Task: estimate the PBE+rVV10L result for 1T-rhodium ditelluride (space group No. 164) (+1.2% biaxial strain in the (0001) plane).
Answer: computed band gap 0.00 eV
Experimentally, unstrained RhTe2 (Pa-3) has a band gap of 0 eV (a metal, no gap).

Q: What does GGA-PBE give for CaNi2Ga3 (space group Cmcm)?
A: The net spin moment is 0.00 μB/atom.

Task: estimate the HSE06@PBE result for monoclinic GaAlO3 (space group C2/m).
Answer: computed minimum vertical band gap 5.133 eV
As measured, GaAlO3 (alloy, R-3c) has a band gap of 6.45 eV (film, XPS energy-loss onset).

Task: estimate the GGA-PBE result for monoclinic Cu3InO2 (space group No. 3).
Answer: cell volume per atom 16.2 Å3/atom

Task: estimate the WC result for rhombohedral C2TiV (space group No. 166) (remark: doubtful: it includes the strain energy of another functional's geometry).
Answer: enthalpy of formation -0.77 eV/atom

Task: estimate the GGA-PBEsol result for NbSi3C2Ge2 (space group Amm2) (at 2.5 GPa).
Answer: electronic DOS in a window of about ±0.2 eV centered on the Fermi energy 0.324 states/eV per atom

Task: estimate the DFT-LDA result for rhombohedral B2GaN3 (space group No. 155).
Answer: electron effective mass 0.79 mₑ

Q: What does GGA-PBE give for orthorhombic NbScSn4 (space group No. 22) (+2% biaxial strain in the (010) plane)?
A: The cell volume per atom is 23.0 Å3/atom.